crystal  space group  case  theory  remark  result  measured
Ba2CaPbSe4  P2/m  -  DFT-LDA  doubtful  conduction-band effective mass 0.42 mₑ  -
Sc6Cu4AlIn  I4/mmm  -  r2SCAN meta-GGA  -  a 4.624 Å; unit-cell parameter c 20.52 Å; density 5.039 g/cm^3; mean NN distance 2.832 Å  -
Sc3Ni2Zn  P4/mmm  (100)-plane biaxial strain: -2.4%  WC  -  computed VBM–CBM gap 0.00 eV  -
Ta5W  C2/m  -  DFT (PBEsol)  -  volume 17.3 A^3/atom  -
Si3GeC6  Cm  (100)-plane biaxial strain: -0.75%  HSE06 hybrid DFT  -  computed VBM–CBM gap 1.48 eV  -
Ag2HgGeTe4  I-42m  -  HSE12  -  computed minimum direct energy gap 0.521 eV; direction-averaged hole mass mh (harmonic mean) 0.139 mₑ  -
Tl2TeS4  I4/m  -  PET-OMAD-S (machine-learned potential)  -  formation enthalpy -0.07 eV atom⁻¹  -
KRbI2O6  Pm  -  r2SCAN meta-GGA  -  wavenumber of the lowest-lying optical phonon at the Brillouin zone centre (negative if imaginary) -48.18 cm^-1  -
In4Sb3Se  I-42m  -  DFT-LDA  -  DOS near EF (about ±0.4 eV) 0.291 states/eV per atom  -
rock-salt InSe  Fm-3m  uniaxial strain ε = +3% along [001]  rev-vdW-DF2  -  DOS near EF (about ±0.2 eV) 0.449 states/eV per atom; average Fermi velocity 8.849 10⁵ m/s; strain energy 2.290 meV per atom; applied uniaxial stress (σ > 0 for tension) 0.706 GPa  -
SrRu2O6  P-31m  (0001)-plane biaxial strain: -3%  r2SCAN meta-GGA  doubtful: the gap is so narrow that the bands may be crossed or inverted  computed minimum direct energy gap 0.162 eV  unstrained SrRu2O6 (P-31m): band gap 0.4 eV (single crystal, 10 K, Ru L3 RIXS)
Mo2Co3Cu  P-6m2  -  EAM (force field)  -  bulk modulus K 132 GPa  -
Ba2GaAl  R3m  -  TM  -  formation enthalpy -0.29 eV atom⁻¹  -
KNaCu2Br4  I222  -  HSE06 hybrid DFT  -  computed VBM–CBM gap 3.41 eV  -
NaAcPb2Se3S  Immm  -  DFT (PBEsol)  -  formation enthalpy -1.15 eV atom⁻¹  -
BaCaBiTaO6  R3  -  r2SCAN meta-GGA  doubtful  conduction-band effective mass 1.17 mₑ  -